{"compound": "fluorite-type In2Pt", "method": "LAK", "DOS near EF (about ±0.4 eV) [states/eV per atom]": 0.321}
{"compound": "CaCuIn2", "space_group": "Cmcm", "system": "Sr substituting for Ca, 1 in 8", "method": "r2SCAN meta-GGA", "DOS near EF (about ±0.4 eV) [states/eV per atom]": 0.315}
{"compound": "1T-TiSe2", "space_group": "P-3m1", "system": "Ca substituting for Ti, 1 in 9", "method": "GFN1-xTB (tight binding)", "remark": "doubtful: it relaxed to a cell whose proportions differ from the given one's by over 8%", "DOS near EF (about ±0.4 eV) [states/eV per atom]": 1.127}
{"compound": "ordered NbS0.5Se1.5", "space_group": "P-6m2, No. 187", "system": "neutral vacant Se site (site 1 of 3), 36-atom cell", "method": "MVS", "DOS near EF (about ±0.4 eV) [states/eV per atom]": 0.680}
{"compound": "Sn6CuAu3Ni2", "space_group": "P-3m1, No. 164", "method": "AM05", "DOS near EF (about ±0.4 eV) [states/eV per atom]": 0.400}
{"compound": "Al10Cu2Pt3", "space_group": "C2/m, No. 12", "system": "neutral vacant Cu site, 45-atom cell", "method": "r2SCAN meta-GGA", "DOS near EF (about ±0.4 eV) [states/eV per atom]": 0.343}
{"compound": "Sr2Pd4GeBi3", "space_group": "P-4m2", "system": "neutral Bi vacancy (5-fold site), 30-atom cell", "method": "DFT (PBEsol)", "DOS near EF (about ±0.4 eV) [states/eV per atom]": 0.554}
{"compound": "YCu3O4", "space_group": "Pm-3n", "system": "neutral Cu vacancy, 32-atom cell", "method": "r2SCAN meta-GGA", "remark": "doubtful: the average over energy may be far from the value at the Fermi level itself, and can even change the other way", "DOS near EF (about ±0.4 eV) [states/eV per atom]": 0.377}
{"compound": "PdUSb2", "space_group": "P4/nmm, No. 129", "method": "r2SCAN meta-GGA", "DOS near EF (about ±0.4 eV) [states/eV per atom]": 1.082, "largest on-site spin moment [μ_B]": 2.194}
{"compound": "1T-VS2", "space_group": "P-3m1, No. 164", "system": "Cd incorporated on the vanadium sublattice, 1 in 9", "method": "rVV10", "DOS near EF (about ±0.4 eV) [states/eV per atom]": 0.698, "electron spin polarization in an energy window around EF [%]": 35.87, "cell spin magnetic moment [μ_B]": 5.256, "largest on-site spin moment [μ_B]": 0.843}
{"compound": "AlHf3N", "space_group": "Cmcm, No. 63", "system": "Pb incorporated on the Hf sublattice (14-fold site), 1 in 18", "method": "r2SCAN meta-GGA", "DOS near EF (about ±0.4 eV) [states/eV per atom]": 0.501}
{"compound": "V2ZrHfC3N", "space_group": "P2/m, No. 10", "method": "DFT (PBEsol)", "remark": "doubtful: the cells may differ in a second way, such as a distortion that only some of them made, so their differences needn't come from the stated change", "DOS near EF (about ±0.4 eV) [states/eV per atom]": 0.401, "excess enthalpy over a mechanical mixture of R-3m Hf2V2C3N and R-3m Zr2V2C3N [meV/atom]": -0.039}
{"compound": "Pt12MnTi3", "space_group": "P4/mmm, No. 123", "method": "DFT (PBEsol)", "DOS near EF (about ±0.4 eV) [states/eV per atom]": 0.504, "electron spin polarization in an energy window around EF [%]": 14.73, "largest on-site spin moment [μ_B]": 3.980}
{"compound": "C15 Ir2Np", "method": "r2SCAN meta-GGA", "DOS near EF (about ±0.4 eV) [states/eV per atom]": 1.106, "electron spin polarization in an energy window around EF [%]": 44.67, "largest on-site spin moment [μ_B]": 3.595, "observed": "ordered moment 0.6 μB (polycrystal, for Np, 237Np Mössbauer hyperfine field)"}
{"compound": "TaVMo2S6Se2", "space_group": "Pm", "method": "DFT (PBEsol)", "DOS near EF (about ±0.4 eV) [states/eV per atom]": 0.376, "electron spin polarization in an energy window around EF [%]": -7.36, "largest on-site spin moment [μ_B]": 0.574}
{"compound": "CuPbAsF", "space_group": "P4/nmm, No. 129", "method": "r2SCAN meta-GGA", "DOS near EF (about ±0.4 eV) [states/eV per atom]": 0.320}
{"compound": "Sn2AlMgSr", "space_group": "I-4m2, No. 119", "method": "HSE06 hybrid DFT", "DOS near EF (about ±0.4 eV) [states/eV per atom]": 0.320}
{"compound": "Ni8ZrLaB2", "space_group": "P6/mmm, No. 191", "system": "Zn incorporated on the Ni sublattice (12-fold site), 1 in 24", "method": "HSE06 hybrid DFT", "DOS near EF (about ±0.4 eV) [states/eV per atom]": 0.417}
{"compound": "Ga2CuBa8", "space_group": "C2/m, No. 12", "method": "HSE06 hybrid DFT", "DOS near EF (about ±0.4 eV) [states/eV per atom]": 0.839}
{"compound": "V3Ta2Hf2C7", "space_group": "R-3m, No. 166", "system": "Zr incorporated on the Hf sublattice, 25% Zr", "method": "DFT (PBEsol)", "DOS near EF (about ±0.4 eV) [states/eV per atom]": 0.426}
{"compound": "Mo3WTa", "space_group": "I4mm, No. 107", "system": "vanadium incorporated on the Ta sublattice, 11.1% V", "method": "DFT (PBEsol)", "DOS near EF (about ±0.4 eV) [states/eV per atom]": 0.455}
{"compound": "Sr3Ta2O7", "space_group": "I4/mmm", "system": "V substituting for Ta, 1 in 4", "method": "r2SCAN meta-GGA", "DOS near EF (about ±0.4 eV) [states/eV per atom]": 0.148, "electron spin polarization in an energy window around EF [%]": -18.26, "cell spin magnetic moment [μ_B]": 2.782, "largest on-site spin moment [μ_B]": 2.018}
{"compound": "Sc4P3Te", "space_group": "P63/mmc", "system": "N substituting for P (site 1 of 2), 1 in 18", "method": "MS1", "DOS near EF (about ±0.4 eV) [states/eV per atom]": 0.258}
{"compound": "Hf5Zr2C7", "space_group": "I4/mmm", "method": "BEEF-vdW", "DOS near EF (about ±0.4 eV) [states/eV per atom]": 0.148}
{"compound": "ZrTi2CrN4", "space_group": "R3m, No. 160", "system": "C incorporated on the N sublattice (next to 3 Cr and 3 Ti), 1 in 16", "method": "r2SCAN meta-GGA", "DOS near EF (about ±0.4 eV) [states/eV per atom]": 0.312, "electron spin polarization in an energy window around EF [%]": -13.40, "cell spin magnetic moment [μ_B]": 8.839, "largest on-site spin moment [μ_B]": 2.414}
{"compound": "Ba3ScPb2O9", "space_group": "P-3m1", "system": "Cd substituting for Pb, 1 in 4", "method": "HSE06 hybrid DFT", "remark": "doubtful: a missing or small moment may come from starting with too little spin, or none", "DOS near EF (about ±0.4 eV) [states/eV per atom]": 0.364}
{"compound": "MoZrSi", "space_group": "Pnma, No. 62", "method": "DFT (PBEsol)", "DOS near EF (about ±0.4 eV) [states/eV per atom]": 0.473}
{"compound": "Al9YCa2", "space_group": "R-3m, No. 166", "system": "neutral vacant Al site (site 1 of 3), 48-atom cell", "method": "r2SCAN meta-GGA", "DOS near EF (about ±0.4 eV) [states/eV per atom]": 0.401}
{"compound": "CaSi3", "space_group": "I4/mmm", "system": "Bi substituting for Si (site 2 of 2), 1 in 48", "method": "DFT (PBEsol)", "DOS near EF (about ±0.4 eV) [states/eV per atom]": 0.349}
{"compound": "TiMnAgS4", "space_group": "Imma, No. 74", "system": "Pt incorporated on the Ag sublattice, 1 in 4", "method": "HSE06 hybrid DFT", "DOS near EF (about ±0.4 eV) [states/eV per atom]": 0.259, "cell spin magnetic moment [μ_B]": 0.018, "largest on-site spin moment [μ_B]": 3.830}
{"compound": "AlZnFe2", "space_group": "I4/mmm, No. 139", "method": "r2SCAN meta-GGA", "DOS near EF (about ±0.4 eV) [states/eV per atom]": 0.565, "electron spin polarization in an energy window around EF [%]": -41.58, "largest on-site spin moment [μ_B]": 2.485}
{"compound": "Pd6BaSi4", "space_group": "P-6m2, No. 187", "method": "r2SCAN meta-GGA", "DOS near EF (about ±0.4 eV) [states/eV per atom]": 0.387}